DFT results

According to mBJ, LiAlO$_2$ in #65 (constrained to the LiGaO$_2$ lattice) has a calculated smallest direct gap of 5.979 eV.

At the HSEsol level, delafossite CuInO2 in R-3m shows a calculated smallest direct gap of 2.558 eV.

At the PBE level, Cd3SSeTe in Imm2, no. 44 (+1% equibiaxial strain in (001)) shows a calculated smallest direct gap of 0.469 eV.

At the PBE level, alpha-quartz-type GaAsO$_4$ shows a calculated smallest direct gap of 3.391 eV.

At the LDA level, KCuTiN2 in P-4m2, no. 115 (+0.5% equibiaxial strain in (001)) shows a calculated smallest direct gap of 1.260 eV.

According to PBE, ordered Ba$_{0.5}$Sr$_{0.5}$Hf$_{0.5}$Ti$_{0.5}$O$_3$ in #8 (uniaxial [001] strain of +1%) has a calculated smallest direct gap of 2.460 eV.

At the PBE+U level, rutile-type CoF$_2$ shows a calculated smallest direct gap of 3.599 eV.

Experimentally, unstrained NaNbO3 (Pbcm) has a smallest direct gap of 4.45 eV (295 K, spectroscopic ellipsometry). At the PBE0 level, NaNbO$_3$ in #160 (+2.4% biaxial strain parallel to (0001)) shows a calculated smallest direct gap of 5.665 eV.